Computed values

r2SCAN run on Hf2VCN2 (P3m1) finished: density = 11.35 g/cm³, mean distance to the nearest neighbour = 2.172 Å, lattice constant a = 3.172 Å, lattice constant c = 7.526 Å, mean distance from the Hf site to its 6 nearest neighbours = 2.243 Å
PBEsol run on AlB2-type scandium diboride, at 3 gigapascals finished: volume = 10 Å³/atom; vs measured: ScB2 (P6/mmm) at ambient pressure: volume 10.08 Å³/atom (diffraction)
PBEsol run on ordered Sc0.5Al0.5N (R3m) finished: volume = 12 Å³/atom
PBE run on hcp scandium finished: density of states within about 0.2 eV of the Fermi level = 2.010 states/eV per atom, shear modulus (Hill average) = 30.30 GPa, Young's modulus (Hill average) = 76.89 GPa, elastic constant C11 = 99.67 GPa, elastic constant C12 = 39.52 GPa, elastic constant C13 = 30.42 GPa; vs measured: shear modulus 29.4 GPa (298 K), Young's modulus 74.4 GPa (α, 300 K), C11 99.3 GPa (single crystal), C12 39.7 GPa (hexagonal, single crystal, 298 K), C13 29.4 GPa (α, close-packed hexagonal, single crystal, 300 K)
PBEsol on HSE06 bands + spin-orbit coupling run on orthorhombic silicon disulfide, uniaxially strained by +2.4% along [100] finished: electron mobility at 300 K (mean over directions) = 68.99 cm²/(V s), electron mobility at 300 K (along the stress) = 83.06 cm²/(V s), electron mobility at 300 K (across the stress, on average) = 61.95 cm²/(V s), hole mobility at 300 K (mean over directions) = 27.84 cm²/(V s), hole mobility at 300 K (along the stress) = 35.80 cm²/(V s), hole mobility at 300 K (across the stress, on average) = 23.86 cm²/(V s)
MACE-MPA-0 (machine-learned potential) run on HfTaCN (P4/mmm) finished: formation energy = -1.1 eV/atom
PBEsol run on TiTaB2 (P4/mmm) finished: density of states within about 0.2 eV of the Fermi level = 0.335 states/eV per atom, mean Fermi velocity = 7.054 10⁵ m/s, shear modulus (Hill average) = 136.6 GPa, Young's modulus (Hill average) = 341.2 GPa, elastic constant C11 = 398.1 GPa, elastic constant C12 = 205.4 GPa
PBEsol run on In3BP4 (P-43m) finished: density = 4.698 g/cm³, mean distance to the nearest neighbour = 2.229 Å, lattice constant a = 5.533 Å, mean distance from In to its 4 nearest neighbours = 2.534 Å, mean distance from B to its 4 nearest neighbours = 2.047 Å
WC run on NaHg2 (Fd-3m) finished: density of states within about 0.2 eV of the Fermi level = 0.373 states/eV per atom
LDA (VWN) run on Ti2CGe MAX phase, uniaxially strained by -0.75% along [0001] finished: calculated band gap = 0.0 eV; vs measured: unstrained Ti2CGe (P63/mmc): band gap 0 eV (a metal, no gap)
SCAN run on CaPd2Ge2 (I4/mmm) finished: density of states within about 0.2 eV of the Fermi level = 0.482 states/eV per atom
PBEsol on HSE06 bands + spin-orbit coupling run on B3 beryllium selenide, uniaxially strained by +1.2% along [110] finished: electron mobility at 300 K (mean over directions) = 555.6 cm²/(V s), electron mobility at 300 K (along the stress) = 729.0 cm²/(V s), electron mobility at 300 K (across the stress, on average) = 469.0 cm²/(V s), hole mobility at 300 K (mean over directions) = 307.9 cm²/(V s), hole mobility at 300 K (along the stress) = 191.4 cm²/(V s), hole mobility at 300 K (across the stress, on average) = 366.2 cm²/(V s)
PET-OMAD-S (machine-learned potential) run on cuprite cuprous oxide finished: volume = 13 Å³/atom; vs measured: volume 12.96 Å³/atom (diffraction)
PET-OMAD-S (machine-learned potential) run on B2NP (P-4m2) finished: shear modulus (Hill average) = 187.8 GPa, Young's modulus (Hill average) = 440.0 GPa, elastic constant C11 = 438.7 GPa, elastic constant C12 = 61.13 GPa, elastic constant C13 = 134.2 GPa, elastic constant C33 = 491.1 GPa
PBE run on rock salt lithium chloride (Fm-3m), at 2 gigapascals finished: hole mass (harmonic mean over directions) = 1.139 m_e
PBEsol run on MgCdBeS3 (P3m1) finished: volume = 20 Å³/atom
r2SCAN run on Al3PN2 (I-4m2) (remark: doubtful: it includes the strain energy of another functional's geometry) finished: formation energy = -1.1 eV/atom
PBE run on B1 strontium telluride finished: volume = 38 Å³/atom
revPBE run on rock salt strontium selenide, uniaxially strained by -2.4% along [110] finished: volume = 32 Å³/atom; vs measured: unstrained SrSe (Fm-3m): volume 30.23 Å³/atom (diffraction)
PET-MAD-S 1.6 (machine-learned potential) run on alpha-titanium (P6_3/mmc), (0001) biaxial strain, ε = -0.8% finished: volume = 17 Å³/atom; vs measured: unstrained Ti (P63/mmc): volume 17.66 Å³/atom (diffraction)
PET-OMAD-S (machine-learned potential) run on Ba4Cl5F3 (P-43m) (remark: doubtful: the cell and its end members may not have kept one structure) finished: energy of mixing from BaF2 and BaCl2 in the Fm-3m structure = 143.4 meV/atom
PET-OMAD-S (machine-learned potential) run on dicalcium nitride (R-3m), (0001) biaxial strain, ε = +1.5% (remark: without LO-TO splitting) finished: highest zone-center phonon frequency = 387 cm-1
LDA run on β-HgS (F-43m) finished: volume = 25 Å³/atom; vs measured: volume 25.05 Å³/atom (diffraction)
PET-OMAD-S (machine-learned potential) run on ordered In0.25Sc0.25Al0.5N (R-3m) (remark: without LO-TO splitting) finished: highest zone-center phonon frequency = 713 cm-1